Computed values

Within r²SCAN, TiOF<sub>2</sub> (space group P4/mmm) is found to have a theoretical band gap E<sub>g</sub> of 2.64 eV. When TiOF2 (cubic, Pm-3m) is measured, the band gap is 2.97 eV (powder, UV-Vis diffuse reflectance).

Within PBE0, ordered InP<sub>0.25</sub>As<sub>0.75</sub> (space group Pc) is found to have a theoretical band gap E<sub>g</sub> of 1.33 eV.

Within HSE06@PBE, ordered Ge<sub>2.5</sub>Si<sub>0.5</sub>N<sub>4</sub> (space group R-3m) ((0001) in-plane biaxial strain of -1.5%) is found to have a theoretical band gap E<sub>g</sub> of 3.29 eV.

Within HSE06@PBE, Ga3PAs2 (space group Cm) is found to have a theoretical band gap E<sub>g</sub> of 1.35 eV.

Os<sub>3</sub>NiSb<sub>3</sub>As<sub>5</sub> (space group Pm) ((001) in-plane biaxial strain of -1%) was studied in PBE, where its theoretical band gap E<sub>g</sub> equals 0.00 eV.

ordered RuGe<sub>0.75</sub>Si<sub>0.25</sub> (space group R3) ((0001) in-plane biaxial strain of -1.5%) was studied in HSE06@PBE (remark: doubtful: the k-points may have missed a band edge, or a crossing of bands), where its theoretical band gap E<sub>g</sub> equals 0.36 eV.

PbMgSSe (space group Pmm2) was studied in LDA, where its theoretical band gap E<sub>g</sub> equals 0.18 eV.

Within HSE06@PBE, ordered W<sub>0.25</sub>Mo<sub>0.75</sub>S<sub>2</sub> (space group Pmm2) ((001) in-plane biaxial strain of +1.6%) is found to have a theoretical band gap E<sub>g</sub> of 1.37 eV.

Within r²SCAN+rVV10, MgCo<sub>2</sub>O<sub>4</sub> (space group Pmmn) is found to have a theoretical band gap E<sub>g</sub> of 1.45 eV.

Sc<sub>3</sub>LaO<sub>6</sub> (space group R3) (at the lattice parameters of Sc<sub>3</sub>InO<sub>6</sub>) was studied in PBE, where its theoretical band gap E<sub>g</sub> equals 4.24 eV.

YInGa<sub>2</sub>N<sub>4</sub> (space group I-4) was studied in r²SCAN, where its theoretical band gap E<sub>g</sub> equals 1.69 eV.

Within HSE06, In3GaSbP3 (space group R3m) (-1.5% biaxial strain in the (0001) plane) is found to have a theoretical band gap E<sub>g</sub> of 0.83 eV.

Within AM05, Ta2PSbS2 (space group Cm) (+1.5% shear strain between [010] and [100]) is found to have a theoretical band gap E<sub>g</sub> of 0.00 eV.

ordered W<sub>0.5</sub>Mo<sub>0.5</sub>O<sub>3</sub> (space group Imma) (shear strain of +3.6% between the [010] and [001] directions) was studied in PBE0@PBE, where its theoretical band gap E<sub>g</sub> equals 2.39 eV.

Within PBEsol, ordered Sn<sub>0.5</sub>Si<sub>0.5</sub>C (space group P3m1) is found to have a theoretical band gap E<sub>g</sub> of 1.58 eV.

Tl2La2Sb2O (space group Imm2) was studied in PBE, where its theoretical band gap E<sub>g</sub> equals 0.00 eV.

h-BN (space group P6<sub>3</sub>/mmc) ((0001) in-plane biaxial strain of +0.75%) was studied in HSE06@PBE, where its theoretical band gap E<sub>g</sub> equals 4.71 eV. Experimentally, unstrained BN (hexagonal, P63/mmc) has a band gap of 6.4 eV (approximate).

Within GW (G0W0 from PBE), tetragonal PbTiO<sub>3</sub> (space group P4mm) is found to have a theoretical band gap E<sub>g</sub> of 3.37 eV.

Within GLLB-SC, HfNbNO3 (space group P21) (-0.5% biaxial strain in the (001) plane) is found to have a theoretical band gap E<sub>g</sub> of 4.41 eV.

Within PW91, Ta<sub>4</sub>OsFe<sub>2</sub>Ir (space group R-3m) (uniaxial [0001] strain of -3.6%, laterally clamped) is found to have a theoretical band gap E<sub>g</sub> of 0.00 eV.

Ga<sub>2</sub>AlAs<sub>3</sub> (space group Imm2) was studied in GW (G0W0 from PBE), where its theoretical band gap E<sub>g</sub> equals 1.71 eV.

ordered Cd<sub>0.5</sub>Zn<sub>0.5</sub>S<sub>0.5</sub>Se<sub>0.5</sub> (space group Pmm2) (uniaxially strained by -0.8% along [001]) was studied in PBEsol+SOC, where its theoretical band gap E<sub>g</sub> equals 0.72 eV. Experiment gives Cd0.5Zn0.5S0.5Se0.5 (wurtzite, P63mc) a band gap of 2.45 eV (film, 300 K, optical transmission).

Ni<sub>2</sub>Cu<sub>2</sub>In<sub>3</sub>Sn (space group Pmm2) was studied in r²SCAN, where its theoretical band gap E<sub>g</sub> equals 0.00 eV.

Na<sub>3</sub>AgO (space group Pm-3m) ((001) in-plane biaxial strain of -2.4%) was studied in HSE06@PBE, where its theoretical band gap E<sub>g</sub> equals 0.42 eV.

ordered NiSi<sub>0.5</sub>Ge<sub>0.5</sub> (space group Pmc2<sub>1</sub>) was studied in LDA, where its theoretical band gap E<sub>g</sub> equals 0.00 eV.

Within HSEsol, Pb<sub>3</sub>SnS<sub>2</sub>Se<sub>2</sub> (space group Pmmm) is found to have a theoretical band gap E<sub>g</sub> of 0.24 eV.

Within AM05, InGaAlP<sub>3</sub> (space group P3m1) ((0001) in-plane biaxial strain of +1%) is found to have a theoretical band gap E<sub>g</sub> of 1.07 eV.

tetragonal HfO<sub>2</sub> was studied in HSE03, where its theoretical band gap E<sub>g</sub> equals 6.01 eV. Experiment gives HfO2 (monoclinic, P21/c) a band gap of 5.7 eV.

ZrNi<sub>4</sub>Zn (space group F-43m) (uniaxially strained by +0.8% along [001]) was studied in LDA, where its theoretical band gap E<sub>g</sub> equals 0.00 eV.

W3GeSi5 (space group Cm) (-2% biaxial strain in the (010) plane) was studied in PBE, where its theoretical band gap E<sub>g</sub> equals 0.00 eV.

Within PBE, TaVO<sub>5</sub> (space group I4mm) (at the lattice parameters of TaNbO<sub>5</sub>) (remark: doubtful: the gap is so narrow that the bands may be crossed or inverted) is found to have a theoretical band gap E<sub>g</sub> of 0.05 eV.

Within LDA, a sheet of GeBiSbTe4 (+2% biaxial strain in its plane) (remark: doubtful: the gap is so narrow that the bands may be crossed or inverted) is found to have a theoretical band gap E<sub>g</sub> of 0.07 eV.